{"formula": "Ti3MoSi3Ge", "sg": "Pm, No. 6", "case": "-1% axial strain in the [100] direction", "xc": "PET-MAD-S 1.6 (machine-learned potential)", "volume [Å³/atom]": 15.1}
{"formula": "Hf2TiN2", "sg": "R3m, No. 160", "xc": "GGA-PBE", "remark": "doubtful: the average over energy may be far from the value at the Fermi level itself, and can even change the other way", "density of states within about 0.2 eV of the Fermi level [states/eV per atom]": 0.364}
{"formula": "RuIr2Co2", "sg": "I4/mmm, No. 139", "xc": "MACE-MPA-0 (machine-learned potential)", "volume [Å³/atom]": 13.1}
{"formula": "SnGe5N8", "sg": "R-3m", "xc": "HSE06@PBE", "calculated smallest direct gap [eV]": 2.778}
{"formula": "IrNi", "sg": "P4/mmm, No. 123", "xc": "r²SCAN", "density of states within about 0.2 eV of the Fermi level [states/eV per atom]": 1.097, "mean Fermi velocity [10⁵ m/s]": 4.251, "shear modulus (Hill average) [GPa]": 141.3, "Young's modulus (Hill average) [GPa]": 366.3, "elastic constant C11 [GPa]": 487.5, "elastic constant C12 [GPa]": 198.9}
{"formula": "Ti4Co7Ge6", "sg": "Im-3m, No. 229", "case": "P = 6 GPa", "xc": "GGA-PBE", "lattice constant a [Å]": 7.577, "density [g/cm³]": 7.940, "mean distance to the nearest neighbour [Å]": 2.440, "shortest distance from Co to its first shell of neighbours [Å]": 2.363, "longest distance from Co to its first shell of neighbours [Å]": 2.370, "change in volume [%]": -3.150}
{"formula": "TiCoNi2Al2", "sg": "P3m1, No. 156", "case": "+3% biaxial (0001) strain at constant perpendicular cell length", "xc": "GGA-PBE", "mean distance to the nearest neighbour [Å]": 2.522, "shortest distance from Al to its first shell of neighbours [Å]": 2.526, "longest distance from Al to its first shell of neighbours [Å]": 3.005}
{"formula": "Li2VGaO4", "sg": "P2/m, No. 10", "xc": "SevenNet-0 (machine-learned potential)", "shear modulus (Hill average) [GPa]": 42.73, "Young's modulus (Hill average) [GPa]": 113.0}
{"formula": "InAlPSb", "sg": "R3m", "case": "+2% uniaxial strain along [11-20], other dimensions held", "xc": "MACE-MPA-0+D3(BJ) (machine-learned potential)", "remark": "without LO-TO splitting", "highest zone-center phonon frequency [cm-1]": 418}
{"formula": "ordered In0.5Ga0.5Se", "sg": "I222, No. 23", "xc": "GGA-PBEsol", "formation energy [eV/atom]": -0.41}
{"formula": "beta-silicon nitride", "xc": "GFN1-xTB (tight binding)", "mean electron effective mass [m_e]": 1.26, "experiment": "Si3N4 (amorphous): electron mass = 0.5 m_e (film, approximate value)"}
{"formula": "Al4TiC4", "sg": "P-3m1", "xc": "SevenNet-l3i5 (machine-learned potential)", "shear modulus (Hill average) [GPa]": 109.5, "Young's modulus (Hill average) [GPa]": 270.0, "elastic constant C11 [GPa]": 331.0, "elastic constant C12 [GPa]": 133.7, "elastic constant C13 [GPa]": 66.19, "elastic constant C33 [GPa]": 325.5}
{"formula": "InGaO3", "sg": "R3c, No. 161", "case": "-3% biaxial strain parallel to (0001)", "xc": "MACE-MPA-0 (machine-learned potential)", "volume [Å³/atom]": 11.0, "experiment": "unstrained InGaO3 (P63/mmc): volume = 11.42 Å³/atom (diffraction)"}
{"formula": "ordered Sn0.5Si0.5O2", "sg": "Pnc2, No. 30", "xc": "GGA-PBE", "formation energy [eV/atom]": -2.00}
{"formula": "ZnTiAg2", "sg": "Fm-3m, No. 225", "xc": "PET-OMAD-S (machine-learned potential)", "formation energy [eV/atom]": -0.03}
{"formula": "Li2NbBiO6", "sg": "R-3, No. 148", "case": "+3% axial strain in the [0001] direction", "xc": "GGA-PBEsol", "mean transverse strain [%]": -0.918}
{"formula": "ordered W0.5Mo0.5Se2", "case": "two-dimensional crystal, biaxial strain ε∥ = -1.6%", "xc": "GGA-PBE", "hole mass (harmonic mean over directions) [m_e]": 0.566, "energy relative to the unstrained cell [meV/atom]": 7.742, "mean in-plane stress, positive in tension [N/m]": -2.359}
{"formula": "Zr2TiMoN4", "sg": "I-4m2, No. 119", "xc": "SCAN", "remark": "doubtful: it includes the strain energy of another functional's geometry", "formation energy [eV/atom]": -1.51}
{"formula": "Sc2In2AlN5", "sg": "R3m", "xc": "MACE-MPA-0 (machine-learned potential)", "lowest optical phonon at the zone centre (negative if imaginary) [cm⁻¹]": 74.05}
{"formula": "L21 Ni2CuSn", "xc": "LDA", "volume [Å³/atom]": 12.5, "experiment": "volume = 13.05 Å³/atom (diffraction)"}
{"formula": "wurtzite aluminum antimonide", "case": "-1.2% biaxial strain parallel to (0001)", "xc": "GGA-PBE", "volume [Å³/atom]": 29.7, "experiment": "unstrained AlSb (F-43m): volume = 28.86 Å³/atom (diffraction)"}
{"formula": "ZrAl5C6", "sg": "C2/m, No. 12", "xc": "MACE-MPA-0 (machine-learned potential)", "remark": "without LO-TO splitting", "highest zone-center phonon frequency [cm-1]": 648}
{"formula": "HfO2", "sg": "Pca21", "xc": "GGA-PBEsol", "volume [Å³/atom]": 11.0, "experiment": "HfO2 (P21/c): volume = 11.53 Å³/atom (diffraction)"}
{"formula": "Ba5P4", "sg": "Pnma, No. 62", "case": "+1.6% axial strain in the [001] direction", "xc": "GGA-PBE", "hole mass (harmonic mean over directions) [m_e]": 0.636}
{"formula": "In4NPAs2", "sg": "P1, No. 1", "case": "ordered Cm structure with 54% unlike-atom pairs", "xc": "GGA-PBE", "remark": "doubtful: it relaxed to a cell whose proportions differ from the given one's by over 8%", "energy relative to the Cm order with 46% unlike pairs [meV/atom]": -18.11}
{"formula": "HfTiN2", "sg": "Pmmn", "xc": "r²SCAN", "remark": "without LO-TO splitting", "highest zone-center phonon frequency [cm-1]": 683}
{"formula": "Hf2Mn3CuBi3", "sg": "P6_3/mcm, No. 193", "xc": "GGA-PBE", "formation energy [eV/atom]": 0.23}
{"formula": "Hf5ZrN6", "sg": "C2/m, No. 12", "case": "-3% biaxial strain parallel to (001)", "xc": "GGA-PBEsol", "density of states within about 0.4 eV of the Fermi level [states/eV per atom]": 0.283, "energy relative to the unstrained cell [meV/atom]": 33.56, "mean in-plane stress, positive in tension [GPa]": -15.81}
{"formula": "La2Ni2GaAs", "sg": "Imm2", "case": "+0.5% biaxial strain in the (001) plane", "xc": "GGA-PBEsol", "volume [Å³/atom]": 20.4}
{"formula": "hafnium disilicide", "sg": "Fm-3m, No. 225", "xc": "GGA-PBE", "calculated band gap [eV]": 0.00, "experiment": "HfSi2 (Cmcm): band gap = 0 eV (metallic, no gap)"}
{"formula": "strontium titanate", "sg": "P4mm, No. 99", "case": "in the BaTiO3 lattice", "xc": "GGA-PBEsol", "lowest optical phonon at the zone centre (negative if imaginary) [cm⁻¹]": -116.5, "mean electronic relative permittivity": 5.785, "long-wavelength refractive index (mean over directions)": 2.405, "birefringence (extraordinary less ordinary index)": -0.168, "experiment": "unstrained SrTiO3 (Pm-3m): refractive index = 2.49; unstrained SrTiO3 (perovskite, Pm-3m): electronic permittivity = 5.2; unstrained SrTiO3 (phase not stated): size of the birefringence = 0.001 (single crystal, 99% 18O-substituted, ferroelectric, approximate low-temperature maximum, zero field, rotating analyzer)"}
{"formula": "chromium niobate", "sg": "I-4m2, No. 119", "case": "-0.5% biaxial strain parallel to (110)", "xc": "r²SCAN", "net magnetic moment [μB/atom]": 0.50}